Calculated properties

Crystal	Symmetry	System	Method	Remark	Result	experimental value
Y2SeH4	R-3m	-	DFT-r2SCAN	-	electron effective mass 0.55 m_e	-
Sc2TiZn	P4/mmm	-	DFT-HSE06	-	formation energy -0.13 eV/atom	-
HfTaZrSi6	P2	-	PET-OMAD-S (machine-learned potential)	-	bulk modulus 144 GPa	-
AgBS2	I-42d	-	r2SCAN+D4	-	mean electronic relative permittivity 7.076; long-wavelength refractive index (mean over directions) 2.660; birefringence (extraordinary less ordinary index) -0.127	-
Na3VH6	R-3	-	DFT-r2SCAN	-	magnetic moment 0.20 μB/atom	-
Ag2UO4	I4/mmm	-	DFT-HSE06	-	volume 15.6 Å³/atom	-
MgCdSSe	Pmm2	+1.6% biaxial strain in the (010) plane	DD-RSH-CAM	-	calculated smallest direct gap 3.139 eV	-
Ni3Au3Ag2	Fmm2	-	DFT (LDA)	doubtful	density of states within about 0.4 eV of the Fermi level 1.281 states/eV per atom; spin polarisation near the Fermi level -16.86 %; largest spin moment on one atom 0.185 μB	-
ScBiS3	R3c	-0.8% uniaxial strain along [1-100]	DFT-HSE06	-	volume 23.9 Å³/atom	-
MnRu2Sn	Fm-3m	-	SevenNet-0 (machine-learned potential)	not the ground state	lowest optical phonon at the zone centre (negative if imaginary) 78.40 cm⁻¹	-
MgAg2GeSe4	I-4	-0.8% uniaxial strain along [100]	DFT-r2SCAN	-	volume 25.8 Å³/atom	-
GaAlNP	P3m1	-	DFT-PBEsol	-	formation energy -0.41 eV/atom	-
Cd5OS4	I-4m2	-	DFT-HSE06	without LO-TO splitting	highest zone-center phonon 357 cm-1	-
Ti4MoAl	P4/mmm	on the lattice of V4MoAl	r2SCAN+rVV10	-	calculated band gap 0.00 eV	-
Lu2CrO6	I-42m	+3% shear strain between [110] and [001]	DFT-r2SCAN	-	lowest optical phonon at the zone centre (negative if imaginary) 73.70 cm⁻¹; mean electronic relative permittivity 4.296; long-wavelength refractive index (mean over directions) 2.073	-
Ba2CrSbO6	Fm-3m	-	DFT-PBEsol	-	elastic Debye temperature 541.8 K	-
MgRuPdIn	F-43m	-2.4% biaxial strain in the (111) plane	DFT-r2SCAN	-	lowest optical phonon at the zone centre (negative if imaginary) 159.0 cm⁻¹	-
TaW3	P2/m	-	DFT-r2SCAN	-	density 18.65 g/cm³; mean distance to the nearest neighbour 2.759 Å; lattice constant a 2.771 Å; lattice constant b 4.515 Å; lattice constant c 5.296 Å; β of the conventional cell 100.2 °	-
Sc3AuZn3Si2	P-62m	-	DFT-PBEsol	-	volume 16.6 Å³/atom	-
NbMo	C2/m	-	DFT-PBEsol	-	density of states within about 0.2 eV of the Fermi level 0.630 states/eV per atom; shear modulus (Hill average) 85.65 GPa; Young's modulus (Hill average) 228.7 GPa; Drude plasma energy (mean over directions) 7.454 eV; resistivity times mean free path, ρλ (mean over directions) 7.081 10⁻¹⁶ Ω m²; Poisson's ratio (Hill average) 0.335	-
Zr5GeTa2C2	I4/mmm	-	DFT-PBEsol	-	transverse speed of sound in a polycrystal 2.574 km/s; elastic Debye temperature 331.1 K	-
rock-salt CdS	Fm-3m	-	GW (G0W0@HSE06)	-	calculated smallest direct gap 2.932 eV	CdS (hexagonal, P63mc): band gap 2.42 eV
wurtzite AlN	P63mc	+1.5% shear strain between [1-100] and [11-20]	PBEsol+D3	-	calculated smallest direct gap 4.165 eV	unstrained AlN (adamantine, P63mc): band gap 6.2 eV (300 K)
magnesium telluride	R3m	+0.5% biaxial strain in the (0001) plane	PET-OMat-S (machine-learned potential)	-	volume 34.7 Å³/atom	unstrained MgTe (P63mc): volume 32.42 Å³/atom (diffraction)